According to DFT (PBEsol), cubic ZnS (at 4.5 gigapascals) has a V/N of 18.3 A^3/atom. In experiments on ZnS (F-43m) at ambient pressure, the volume is 19.84 Å³/atom (diffraction).

According to PET-OMAD-S (machine-learned potential), Y2PS (P4/mmm) has a V/N of 21.2 A^3/atom.

According to DFT (PBE), antiperovskite Ni3CdN has a V/N of 11.6 A^3/atom. In the lab, it shows a volume of 11.40 Å³/atom (diffraction).

At the DFT (PBEsol) level, Ti2Li (P6_3/mmc) shows a V/N of 15.8 A^3/atom.